DFT results

Crystal	Symmetry	Case	Functional	Remark	Result	measured
Ga5AlAs5Sb	P3m1, #156	-	r²SCAN	doubtful: the gap is so narrow that the bands may be crossed or inverted	calculated min. direct gap 0.108 eV	-
GeSiO4	C222_1, #20	-	PBEsol	-	average volume per atom 14.5 Å3/atom	-
Mg6Zn2Te7Se	Imm2, #44	(001) in-plane biaxial strain of -0.75%	SevenNet-0 (machine-learned potential)	-	E_strained − E_unstrained 0.812 meV per atom; average in-plane stress (σxx + σyy)/2 (tensile > 0) -0.664 GPa	-
intermetallic Pt6InBi	P4/mmm, #123	-	TPSS	-	calculated bandgap 0.00 eV	-
cubic lead hafnate	-	-	PBE0	-	calculated min. direct gap 4.172 eV	PbHfO3 (perovskite, Pbam): band gap = 3.4 eV (optical measurement)
HfGeSi2O8	I-4m2	-	HSE03	-	calculated min. direct gap 2.672 eV	-
cubic perovskite lead zirconate	-	-	MACE-MPA-0+D3(BJ) (machine-learned potential)	-	average volume per atom 14.7 Å3/atom	PbZrO3 (Pbam): volume = 14.27 Å³/atom (100 K, diffraction)
CdHgBr2I2	Pmm2, #25	-	PBE+D3(BJ)	-	calculated bandgap 1.42 eV	-
B4 magnesium oxide	-	lattice fixed to that of ZnO	r²SCAN	-	calculated bandgap 4.36 eV	unstrained MgO (phase not stated): band gap = 7.8 eV (bulk value, approximate)
ruthenium hafnium niobium silicide (Ru4HfNbSi4)	P4/mmm, #123	-	PET-OMat-S (machine-learned potential)	-	C44 45.60 GPa; νH 0.361; longitudinal acoustic velocity (polycrystalline average) 5.699 km/s; isotropic aggregate VS 2.661 km/s; Debye temperature (elastic) 359.1 K	-
rhodium ditelluride	Pnnm, #58	uniaxial [010] strain of +1%	PBEsol	-	longest Te bond length in the first coordination shell 2.965 angstrom; average strain perpendicular to the loading direction -0.322 %	-
sodium aluminum phosphide (Na3AlP2)	C2/c, #15	(001) in-plane biaxial strain of -1.5%	HSE06@PBE	-	calculated bandgap 2.25 eV	-